Computed values

[PBEsol] AgCuF6 (P312, #149), +3.6% shear strain between [1-100] and [0001]: calculated band gap = 0.00 eV
[WC] GaO3Y (Pm-3m, #221), on the lattice of LaGaO3: me* = 0.51 m_0
[r2SCAN] Al6NbTi (Cmme, #67), at 6 GPa: longest Al–X distance (X = first-shell neighbor) = 2.841 Å, dilatation ΔV/V = -4.268 %
[r2SCAN] Ba3Sr3Pb2SiGe3 (C2): average volume per atom = 33.7 Å³/atom
[r2SCAN] CdMgZr (P4/nmm, #129) (remark: doubtful): Poisson's ratio (Voigt–Reuss–Hill average) = 0.265, shear sound speed (polycrystalline) = 2.519 km s⁻¹, Debye characteristic temperature from elastic data = 299.1 K
[HSE06@PBE] ordered Sn0.625Ge0.375O (P4mm, #99): calculated Eg (direct) = 1.317 eV
[OFR2] Mo2NiRh (Pmmn, #59), +2.25% biaxial strain in the (001) plane: density of electronic states g(E) within roughly 0.2 eV on either side of the Fermi level = 0.705 states/eV per atom
[r2SCAN] Mg2S2TeZn (P3m1, #156), on the lattice of Mg2SnS2Te: average distance from each atom to its closest neighbor = 2.571 Å, ⟨d⟩ from the Zn site to its 6 NNs = 2.852 Å
[r2SCAN] beta-TaNO (P21/c), at 20 GPa: me* = 0.72 m_0
[v2-sregTM] CoCu2Pt2 (P-3m1, #164): magnetization M = 0.45 μ_B/atom
[PET-OMat-S (machine-learned potential)] Co7Ir2Ru3 (P3m1, #156): E_form = 0.08 eV per atom
[PBEsol] CuFePt6 (I4/mmm, #139): calculated band gap = 0.00 eV
[r2SCAN+SOC] CGe3Si2 (P3m1, #156): density of electronic states g(E) within roughly 0.2 eV on either side of the Fermi level = 0.097 states/eV per atom
[PBEsol] zinc-blende mercuric selenide (F-43m, #216): average volume per atom = 29.0 Å³/atom; vs experiment: volume = 28.15 Å³/atom (diffraction)
[LDA] NiPt7 (Fm-3m, #225), no spin: density of electronic states g(E) within roughly 0.4 eV on either side of the Fermi level = 1.655 states/eV per atom
[PBEsol] Cd2CuGaS4 (I-42m, #121), -1.5% uniaxial strain along [001]: calculated Eg (direct) = 0.589 eV
[SevenNet-l3i5+D3(BJ) (machine-learned potential)] F6HgPt (R-3, #148): average volume per atom = 14.4 Å³/atom
[MACE-MPA-0 (machine-learned potential)] Ni5Pt3 (I-4m2, #119): average volume per atom = 12.9 Å³/atom
[PBEsol] CaCs2Mn2Te4 (C2/m, #12), +2.4% biaxial strain in the (010) plane, other dimensions held: magnetization M = 0.00 μ_B/atom
[r2SCAN+D4] Cu2ZnSi2 (C2/m), +2% biaxial strain in the (001) plane: density of electronic states g(E) within roughly 0.2 eV on either side of the Fermi level = 0.307 states/eV per atom
[r2SCAN] As2Mg2O8Sr (R-3, #148): harmonic average of the effective mass of holes over crystal directions = 2.984 m_0
[PET-OMAD-S (machine-learned potential)] BP2Sc4 (I4/mmm, #139) (remark: without LO-TO splitting): highest optical phonon frequency at Γ = 672 cm⁻¹
[DD-RSH-CAM] Ba2GaO6Ta (Fm-3m, #225): calculated Eg (direct) = 6.523 eV
[r2SCAN] ordered NiGe0.5Si0.5 (P4/nmm, #129), +1.5% biaxial strain in the (001) plane (remark: doubtful): density of electronic states g(E) within roughly 0.2 eV on either side of the Fermi level = 0.298 states/eV per atom, strain energy = 4.299 meV per atom